Simulation summary

DFT-PBEsol predicts that Y<sub>2</sub>PdAu<sub>3</sub>Ga<sub>4</sub> [P-4m2, tetragonal] has a calculated band gap E<sub>g</sub> of 0.00 eV. When CdSe0.8Te0.2 (alloy, P63mc) is measured, the band gap is 1.56 eV (film, optical absorption). DFT-HSE06 predicts that Cd<sub>5</sub>Se<sub>4</sub>Te [R3m, rhombohedral] (+0.5% (11-20) biaxial strain) has a calculated band gap E<sub>g</sub> of 0.84 eV. DFT-HSE06 predicts that CaSbO<sub>3</sub> [C2/m, monoclinic] has a calculated band gap E<sub>g</sub> of 2.17 eV. DFT-r2SCAN gives Co<sub>6</sub>Fe<sub>3</sub>Al<sub>2</sub>In [Immm, orthorhombic] (uniaxial strain ∥ [100]: -2.25%) a calculated band gap E<sub>g</sub> of 0.00 eV.